DFT results

LiNbO3-type MgTiO3 (R3c, rhombohedral); PBEsol+U; theoretical bandgap energy 3.72 eV [measured: MgTiO3 (geikielite, R-3): band gap = 3.7 eV]
Cd1 Mg1 Se2 Te4 Zn4 (C222, orthorhombic), sheared by +1.2% between the [100] and [010] axes; DFT-PBEsol; theoretical bandgap energy 1.07 eV
Ba2 O4 Pb1 (Pbam, orthorhombic); r2SCAN+rVV10; theoretical bandgap energy 1.65 eV [measured: Ba2 O4 Pb1 (I4/mmm): optical gap = 1.45 eV (from a Tauc plot, at an unstated temperature, by diffuse reflectance, on a powder)]
Cu2 Se2 Si1 Te2 Zn1 (Fmm2, orthorhombic); evGW@r2SCAN; theoretical bandgap energy 0.79 eV
Cs1 N1 O2 (Cm, monoclinic); DD-RSH-CAM; theoretical bandgap energy 8.18 eV
Ca2 Mg1 Sr1 (Cmmm, orthorhombic); SG4; theoretical bandgap energy 0.00 eV
As1 F6 Tl1 (R-3, rhombohedral), -3% (11-20) biaxial strain; WC; theoretical bandgap energy 4.59 eV
2H-SnS2, sheared by +1.2% between the [0001] and [11-20] axes; rev-vdW-DF2; theoretical bandgap energy 1.12 eV [measured: unstrained SnS2 (P-3m1): band gap = 2.17 eV]
Al2 Ir3 Sc1 (P4/mmm, tetragonal); vdW-DF-C09; theoretical bandgap energy 0.00 eV
Al1 Cu1 In1 Li1 Se4 (I-4, tetragonal); HISS; theoretical bandgap energy 2.79 eV
Mg2 Pd1 Y3 (P4/mmm, tetragonal); DFT (r2SCAN); theoretical bandgap energy 0.00 eV
Ir1 Pd1 Si1 (F-43m, cubic); SOGGA; theoretical bandgap energy 0.00 eV
Cu1 La1 Sb2 (P4/nmm, tetragonal); DFT (r2SCAN); theoretical bandgap energy 0.00 eV [measured: band gap = 0 eV (a metal, no gap)]
Nb1 P1 Sb1 W1 (Imm2, orthorhombic), in the unit cell of NbWAsP; TM; theoretical bandgap energy 0.00 eV
F4 H2 K1 Tl1 (I422, tetragonal); DFT-PBEsol; theoretical bandgap energy 4.50 eV
Ag2 Br2 Cl2 Hg1 (C2, monoclinic), sheared by +2.25% between the [001] and [010] axes; hybrid DFT (HSE06); theoretical bandgap energy 2.55 eV